Simulation summary

r2SCAN+D3(BJ) gives AlAu (R-3m) an energy of formation of -0.28 eV per atom. When AlAu (β) is measured, the formation enthalpy is -77.4 kJ/mol. PBEsol gives Co5Ge2PdSi (Amm2) an energy of formation of -0.26 eV per atom. GFN1-xTB (tight binding) gives In7NP6 (Imm2) (remark: without LO-TO splitting) a top optical phonon of 407 cm⁻¹. PBE predicts that MoSSe (P-6m2) has a hole mass (harmonic mean over directions) of 0.785 m_e. PBEsol gives AsI2NaSr2 (P-6m2) an energy of formation of -1.39 eV per atom. PBE predicts that CoHfPZr (P2_1/m) has a density of states within about 0.2 eV of the Fermi level of 0.786 states/eV per atom. PBEsol predicts that Sb2W (Fdd2) has a density of states within about 0.4 eV of the Fermi level of 0.622 states/eV per atom. PBEsol gives PdPt4 (C2/m) (-1% biaxial strain in the (001) plane) a volume of 14.8 Å³ per atom. GW (G0W0@PBE) predicts that NaO (Immm) (-2.4% biaxial strain in the (010) plane) has a theoretical smallest direct gap of 5.292 eV. MACE-MPA-0+D3(BJ) (machine-learned potential) gives Ba2O6TiZr (Fm-3m) (started as Fm-3m) a volume of 14.0 Å³ per atom. PET-OMat-S (machine-learned potential) gives ordered Hf0.25Zr0.75O2 (P-42m) (-3% biaxial strain in the (110) plane) a volume of 11.2 Å³ per atom. PBEsol gives AgCuPdBi (F-43m) a lowest optical phonon at the zone centre (negative if imaginary) of 94.88 cm⁻¹. rev-vdW-DF2 predicts that FeTe (Cmme) (+2.4% biaxial strain in the (001) plane, other dimensions held) has a density of states within about 0.4 eV of the Fermi level of 0.829 states/eV per atom, a largest spin moment on one atom of 1.920 μB, an energy relative to the unstrained cell of 7.260 meV/atom and a mean in-plane stress, positive in tension of 2.087 GPa. Experiment gives unstrained FeTe (P4/nmm) an ordered moment of 2 μB (for Fe, approximate value, slight excess Fe, neutron diffraction). r2SCAN predicts that GeO8SiTi2 (Immm) (+1.5% biaxial strain in the (001) plane, other dimensions held) has a mean electron mass of 0.71 electron masses. PBE gives CoFeNiPd (Pmmm) a net moment of 1.40 μB per atom. When Fe0.25Co0.25Ni0.25Pd0.25 (alloy, Fm-3m) is measured, the saturation moment per atom is 1.478 μB (magnetization isotherm at 50 K). PBEsol gives Zr2SnO3 (P-6m2) (on the lattice of Zr2GeO3) a density of states within about 0.2 eV of the Fermi level of 0.446 states/eV per atom. PBEsol gives CoCu (Cmmm) (at 10 GPa) a longest distance from Cu to its first shell of neighbours of 2.849 Å and a change in volume of -4.431 %. PBE+D3(BJ) predicts that Hf2Se3Te3Zr (Cm) (-1% uniaxial strain along [010]) has a lattice constant a of 19.82 Å, a lattice constant b of 3.759 Å, a lattice constant c of 6.421 Å, a density of 7.415 g/cm³, a mean distance to the nearest neighbour of 2.729 Å and a shortest distance from Hf to its first shell of neighbours of 2.648 Å. MACE-MPA-0 (machine-learned potential) gives SrZrO3 (Pm-3m) (at 20 GPa) a volume of 13.3 Å³ per atom. In experiments on SrZrO3 (Pnma) at ambient pressure, the volume is 13.79 Å³/atom (diffraction). PBEsol gives Cs3LuCl3Br3 (R3m) (remark: doubtful) a hole mass (harmonic mean over directions) of 2.362 m_e. PBE gives Al2As3GaIn3Sb3 (Cm) an energy of formation of -0.17 eV per atom. PBE gives Si5GeP8 (Pm) a density of 2.566 g/cm³, a mean distance to the nearest neighbour of 2.253 Å, a lattice constant a of 9.650 Å, a lattice constant b of 3.650 Å, a lattice constant c of 9.676 Å and a β of the conventional cell of 118.9 °. PBEsol gives NbO5Ta (Pm) (-0.75% biaxial strain in the (001) plane) (remark: doubtful) a mean electron mass of 0.71 electron masses. optB86b-vdW gives Co4CuNi3 (Pmmm) (+3% uniaxial strain along [010]) a density of states within about 0.2 eV of the Fermi level of 1.130 states/eV per atom, a spin polarisation near the Fermi level of -71.57 % and a largest spin moment on one atom of 1.648 μB. vdW-DF predicts that Ba2HfO6Zr (P4/mmm) (at 4.5 GPa) (remark: doubtful) has a hole mass (harmonic mean over directions) of 1.202 m_e. SevenNet-0 (machine-learned potential) predicts that PtPb4 (P4/nbm) (-2.25% biaxial strain in the (100) plane) has an energy relative to the unstrained cell of 5.277 meV/atom and a mean in-plane stress, positive in tension of -1.295 GPa. PBE+U gives F9Na2Ni3Rb (P6_3/mmc) a net moment of 0.00 μB per atom. RPBE gives Au (I4/mmm) (remark: doubtful: it relaxed to a cell whose proportions differ from the given one's by over 8%) a density of states within about 0.2 eV of the Fermi level of 0.289 states/eV per atom, a mean Fermi velocity of 13.88 10⁵ m/s and an energy relative to the fcc structure of 5.59 meV/atom. B3LYP gives Sc3AlN4 (P-43m) (-1.5% uniaxial strain along [110]) a theoretical band gap of 4.10 eV. GFN1-xTB (tight binding) gives Ga4P3As (Amm2) a volume of 22.8 Å³ per atom. MACE-MPA-0 (machine-learned potential) predicts that AgInBr2 (P-3m1) has a volume of 30.7 Å³ per atom. PBE gives Au3O2Rb (P-3m1) a lattice constant a of 6.147 Å, a lattice constant c of 4.938 Å, a density of 7.278 g/cm³ and a mean distance to the nearest neighbour of 2.341 Å.